Simulation summary

When ordered SnSe<sub>0.75</sub>S<sub>0.25</sub> in Cm, #8 is calculated with HSE06, the calculated lowest direct bandgap is 1.541 eV. Measurements on SnSe0.75S0.25 (alloy, Pnma) find a band gap of 0.94 eV (300 K).

We ran PBEsol on Al<sub>2</sub>InPAs<sub>2</sub> in I-4m2, #119 (-1% [110] uniaxial strain) and found that its calculated lowest direct bandgap is 1.142 eV.

We ran DD-RSH-CAM on rhombohedral Ca3SiO5 in R3m (-3.6% biaxial strain in the (10-10) plane) and found that its calculated lowest direct bandgap is 6.627 eV.

We ran LDA on In3Ga2Al2As7 in I-4m2 and found that its calculated lowest direct bandgap is 0.294 eV.

When tungstenite (WS<sub>2</sub>) in P6<sub>3</sub>/mmc, #194 ([0001], [1-100] shear strain component = +2.25%) is calculated with rev-vdW-DF2, the calculated lowest direct bandgap is 1.807 eV. Experiment gives WS2 (P63/mmc) a smallest direct gap of 1.97 eV (roughly, as the A exciton's energy, at an unstated temperature, by spectroscopic ellipsometry, on exfoliated multilayer flakes).

When ordered In<sub>0.5</sub>Al<sub>0.5</sub>Sb in P-4m2, #115 is calculated with r2SCAN, the calculated lowest direct bandgap is 0.932 eV.

We ran PBEsol+D3 on ordered Cd<sub>0.25</sub>Zn<sub>0.75</sub>Se<sub>0.25</sub>Te<sub>0.75</sub> in Amm2, #38 and found that its calculated lowest direct bandgap is 0.765 eV.

We ran HSE06 on beta-Mg<sub>2</sub>Si ((111) biaxial strain, ε = -1%) and found that its calculated lowest direct bandgap is 2.651 eV. In the lab, unstrained Mg2Si (Fm-3m) shows a smallest direct gap of 2.17 eV (roughly, at 77 K, by reflectivity).